[DFT (PBEsol)] Ni2Co (Fm-3m, #225): net magnetic moment = 1.07 μB/atom
[DFT (PBEsol)] hcp Ru (P63/mmc): density of states within about 0.2 eV of the Fermi level = 0.791 states/eV per atom, melting point = 2746 K; vs measured: melting point 2607 K (CRC Handbook value)
[HSE03] Bi4O3S3 (C2, #5): theoretical smallest direct gap = 1.760 eV
[HSEsol] Cd3Be3SSe5 (P3m1): theoretical smallest direct gap = 1.753 eV
[DFT-LDA] Nb3Al3N8 (P-6, #174), at 15 GPa: volume = 12.3 Å³/atom
[SevenNet-0 (machine-learned potential)] Ba3Ti2SnO9 (Cmmm), +2.4% uniaxial strain along [100]: volume = 13.8 Å³/atom
[DFT (PBE)] SnCo2Si (Imm2, #44): volume = 14.9 Å³/atom
[DFT (PBEsol)] ReWO6 (P4/mmm, #123), started as P4/mmm: density of states within about 0.4 eV of the Fermi level = 0.166 states/eV per atom